orthorhombic AlInRaTe4 in I222, under uniaxial strain of +1.2% in the [100] direction / hybrid DFT (HSE06) / volume: 39 Å³/atom
alpha-Sn in Fd-3m, -1.2% biaxial strain in the (001) plane / MACE-MPA-0 (machine-learned potential) / volume: 35 Å³/atom [experiment: unstrained Sn (Fd-3m): volume = 34.19 Å³/atom (diffraction)]
tetragonal GeHfO4 in I41/amd / PET-OMat-S (machine-learned potential) / volume: 12 Å³/atom [experiment: GeHfO4 (I41/a): volume = 10.34 Å³/atom (diffraction)]
orthorhombic Bi2CaSrZn in Cmc21 / PET-OMat-S (machine-learned potential) / volume: 32 Å³/atom